Calculated properties

ZnSO₄·H₂O (C2/c) by the RPA on the volume (on r²SCAN's orbitals) -> volume by the RPA 9.84 Å³ per atom; vs expt.: volume = 9.83 Å³/atom (diffraction)
hexahydroborite (Ca[B(OH)₄]₂·2H₂O) by the RPA on the volume (on r²SCAN's orbitals) -> volume by the RPA 8.18 Å³ per atom; vs expt.: volume = 8.27 Å³/atom (diffraction)
monoclinic LiO₂Y by the RPA on the volume (on r²SCAN's orbitals) -> volume by the RPA 12.90 Å³ per atom; vs expt.: volume = 12.87 Å³/atom (diffraction)
N₂TeTh₂ (I4/mmm) by the RPA on the volume (on r²SCAN's orbitals) -> volume by the RPA 21.98 Å³ per atom; vs expt.: volume = 21.81 Å³/atom (diffraction)
ThCN (C2/m) by the RPA on the volume (on r²SCAN's orbitals) -> volume by the RPA 16.88 Å³ per atom
ThCu2Ge2 (I4/mmm) by the RPA on the volume (on r²SCAN's orbitals) -> volume by the RPA 17.33 Å³ per atom
Co₁₇Zr₂ (R3̄m) by the RPA on the volume (on r²SCAN's orbitals) -> volume by the RPA 12.28 Å³ per atom
Ag₂CdSnTe₄ (I4̄) by the RPA on the volume (on r²SCAN's orbitals) -> volume by the RPA 33.11 Å³ per atom
Li5GaF8 (Cmmm) by the RPA on the volume (on r²SCAN's orbitals) -> volume by the RPA 9.69 Å³ per atom
α-BLi₃N₂ by the RPA on the volume (on r²SCAN's orbitals) -> volume by the RPA 9.24 Å³ per atom; vs expt.: volume = 9.45 Å³/atom (diffraction)
CsK(OH)2 (P21) by the RPA on the volume (on r²SCAN's orbitals) -> volume by the RPA 16.43 Å³ per atom
AlInO₃ (R3c) by the RPA on the volume (on r²SCAN's orbitals) -> volume by the RPA 10.22 Å³ per atom
B₂N₃Th₃ (Cmmm) by the RPA on the volume (on r²SCAN's orbitals) -> volume by the RPA 14.39 Å³ per atom
BiNaO₂ (C2/c) by the RPA on the volume (on PBEsol's orbitals) -> volume by the RPA 15.41 Å³ per atom; vs expt.: volume = 15.60 Å³/atom (diffraction)
YRh4B4 (P42/nmc) by the RPA on the volume (on r²SCAN's orbitals) -> volume by the RPA 11.59 Å³ per atom; vs expt.: volume = 11.59 Å³/atom (diffraction)
BHf₂In (P6₃/mmc) by the RPA on the volume (on r²SCAN's orbitals) -> volume by the RPA 18.74 Å³ per atom
H₃O₆P₂Rb (P1̄) by the RPA on the volume (on r²SCAN's orbitals) -> volume by the RPA 13.04 Å³ per atom
rhombohedral Sb2Te3 (R-3m) by the RPA on the volume (on r²SCAN's orbitals) -> volume by the RPA 32.28 Å³ per atom; vs expt.: volume = 31.24 Å³/atom (diffraction)
Mg5O4(OH)2 (R-3m) by the RPA on the volume (on r²SCAN's orbitals) -> volume by the RPA 8.77 Å³ per atom
B₄Ta₂Ti (Immm) by the RPA on the volume (on r²SCAN's orbitals) -> volume by the RPA 10.06 Å³ per atom
ordered ZnTe₀.₅S₀.₅ (I4̄2d) by the RPA on the volume (on r²SCAN's orbitals) -> volume by the RPA 23.75 Å³ per atom
Al₂O₇Si₂ (C2/c) by the RPA on the volume (on r²SCAN's orbitals) -> volume by the RPA 10.59 Å³ per atom
monoclinic AlNbO₄ by the RPA on the volume (on r²SCAN's orbitals) -> volume by the RPA 11.80 Å³ per atom
MgCN2 (R-3m) by the RPA on the volume (on r²SCAN's orbitals) -> volume by the RPA 10.86 Å³ per atom